DFT results

Q: What does vdW-DF give for Sc2InYN4 (space group C2/m) (remark: doubtful: it includes the strain energy of another functional's geometry)?
A: The energy of formation is -1.52 eV per atom.

Task: estimate the vdW-DF3-opt1 result for pyrite-type SiO2 (space group Pa-3).
Answer: volume 7.4 Å³ per atom
In the lab, SiO2 (P3221) shows a volume of 12.54 Å³/atom (diffraction).

Task: estimate the r2SCAN+SOC result for WNbCSn (space group #187).
Answer: energy of formation -0.11 eV per atom

Q: What does r2SCAN meta-GGA give for RbKAgSb (space group #40)?
A: The density is 4.057 g/cm³, the mean distance to the nearest neighbour is 3.181 Å, the lattice constant a is 6.413 Å, the lattice constant b is 8.401 Å, the lattice constant c is 10.76 Å and the mean distance from Rb to its 15 nearest neighbours is 3.978 Å.